First-principles data

Calculations on CoAu₂Cu₃Sn₆ intermetallic (space group No. 156) with BEEF-vdW yield a density of states within about 0.4 eV of the Fermi energy of 0.448 states/eV per atom.

With r2SCAN+rVV10, we obtain for a 2D sheet of manganese sulfide (MnS₂) (space group No. 164) (3L) an energy of cleavage of 0.34 J/m².

Calculations on InGeTe3 (space group R-3) with MACE-MPA-0+D3(BJ) (machine-learned potential) yield a bulk modulus of 29 GPa.

With HSE06+D3, we obtain for a 2D sheet of SbSiTe₃ (space group No. 148) (2L) a computed band-gap energy of 1.28 eV. In experiments on bulk SbSiTe3 (R-3), the band gap is 0.6 eV (powder, optical absorption edge).

With DFT-HSE06, we obtain for Ga4Al2P3Sb3 (space group P3m1) a computed largest eigenvalue gap in the neighborhood of the Fermi level of 0.223 eV and a computed HOMO-LUMO energy gap ΔE_HL of 0.223 eV.

Calculations on a Sn-on-Sb substitution (site 3 of 3) in As₂Ga₆PSb₃ (space group No. 1) (1/6 substitution) with DFT-PBEsol yield an energy of substitution of 0.50 eV.

Calculations on Sc₃Au₂Ga₄ intermetallic (space group No. 12) with DFT-r2SCAN yield a density of states within about 0.4 eV of the Fermi energy of 0.460 states/eV per atom.

Calculations on O substituting for N in Zr6In2N (space group Fm-3m) (1 in 4) with DFT-PBEsol yield an energy of substitution of -1.82 eV.

With DFT (LDA), we obtain for a neutral interstitial H atom in tin platinum sulfide (SnPtS₄) (space group No. 164) (36 atoms per supercell, pure elements as reference) (remark: doubtful: it includes the strain energy of another functional's geometry) a formation energy of 0.42 eV.

With vdW-DF2, we obtain for the (100) face of nickel oxide (Ni₅O₈) (space group No. 12) (13.5 Å thick layer) (remark: not the ground state) an electron affinity (EA) of 5.28 eV.

With DFT-PBEsol, we obtain for Au₄Cu₂Zn₃ intermetallic (space group No. 12) a bulk modulus of 149 GPa.

With DFT (LDA), we obtain for a neutral Nb-on-Sc antisite defect in scandium niobium silicide (ScNb₂Si₂) (space group No. 127) (30-atom supercell) (remark: doubtful) a density of states within about 0.4 eV of the Fermi energy of 0.442 states/eV per atom.

With DFT-PBEsol, we obtain for the (112̄0) face of hafnium carbide (Hf₃C₂) (space group No. 166) (6.5 Å thick layer) a WF of 3.33 eV.

Calculations on the (010) face of zirconium sulfide (Zr₂S₃) (space group No. 12) (10.7 Å thick layer) with DFT-r2SCAN yield a mean distance to the closest neighbouring atom of 2.513 angstrom, a slab thickness d between the centres of the outermost atoms of 9.191 angstrom and a shortest interatomic distance d_min of 2.450 angstrom.

Calculations on the (010) face of Pd₅Al₆ intermetallic (space group No. 12) (12.6 Å thick layer) with DFT-HSE06 yield a WF of 4.67 eV.

With r2SCAN+D3(BJ), we obtain for a Zr-on-Sc substitution in a sheet of scandium selenide (ScSe₂) (1/12 substitution) an electron affinity (EA) of 4.97 eV.

Calculations on Nb substituting for Zr (11-fold site) in Zr6AuBi2 (space group P31m) (1 in 18) with WC (remark: doubtful: it includes the strain energy of another functional's geometry) yield an energy of substitution of 1.21 eV.

With DFT-HSE06, we obtain for a Cl-on-F substitution in rutile-type F₂Ni (1/16 substitution) an energy of substitution of 2.66 eV.

Calculations on the (010) surface of LiFeAl2O6 (space group C2/m) (8.4 Å film) with DFT-PBEsol (remark: not the ground state) yield a surface energy γ of 1.45 J/m².

Calculations on calcium hafnium oxide (Ca₂HfO₄) (space group No. 55) with evGW0@r2SCAN yield a computed band-gap energy of 6.21 eV.

With PBEsol+D3, we obtain for Bi substituting for Sb (8-fold site) in BaCaZnSb2 (space group Cmc21) (1 in 12) (remark: doubtful: it includes the strain energy of another functional's geometry) an energy of substitution of 0.39 eV.

Calculations on the (110) face of Ti₅WCo₄ intermetallic (space group No. 123) (8.5 Å thick layer) with DFT-r2SCAN yield a density of states within about 0.2 eV of the Fermi energy of 0.842 states/eV per atom.

With PBEsol+DMFT, we obtain for Nb₄Co₃Ir intermetallic (space group No. 6) a long-time d-shell moment in the paramagnet (maximum over sites) of 0.172 μ_B, a max. d-shell μ_inst of 1.739 μ_B and a QP mass enhancement of 1.224.

With DFT-r2SCAN, we obtain for a Ge-on-Ga substitution in Ba₃Zn₄Ga₂ intermetallic (space group No. 12) (with 16.7% germanium) a lattice volume change on a per-atom basis of -0.496 %.

With DFT-r2SCAN, we obtain for Ge substituting for Sn in Pd6SnBi2 (space group Cm) (1 in 4) a density of states within about 0.4 eV of the Fermi energy of 0.367 states/eV per atom.

Calculations on a neutral Hf vacancy (site 1 of 2) in Hf6C5O (space group C2/m) (36-atom cell) with DFT-r2SCAN yield a density of states within about 0.4 eV of the Fermi energy of 0.149 states/eV per atom.

With DFT-PBEsol, we obtain for a Cl-on-O substitution in barium osmium bismuth oxide (Ba₂OsBiO₆) (space group No. 148) (1/18 substitution) (remark: not the ground state) a total spin magnetic moment of the cell of 8 μ_B and a largest on-site spin moment of 1.405 μ_B.

With PBEsol+D3, we obtain for a S-on-Se substitution in AlCuSeTe (space group No. 24) (1/8 substitution) (remark: doubtful: it includes the strain energy of another functional's geometry) an energy of substitution of -0.46 eV.

Calculations on a neutral Ge-on-Si antisite defect in Ge₃SiTi₂ (space group No. 21) (36-atom supercell) with DFT-r2SCAN yield a density of states within about 0.4 eV of the Fermi energy of 0.363 states/eV per atom.

With DFT-PBEsol, we obtain for the (110) face of Fe₂Co₂Ni intermetallic (space group No. 107) (3.5 Å thick layer) a WF of 4.69 eV.

With DFT-r2SCAN, we obtain for the (111) face of magnesium ruthenium hydride (Mg₂RuH₆) (space group No. 225) (7.6 Å thick layer) a surface energy γ of 0.54 J/m².

Calculations on MgLa₁₂Al₃ intermetallic (space group No. 123) with r2SCAN+SOC yield a density of states within about 0.4 eV of the Fermi energy of 1.186 states/eV per atom.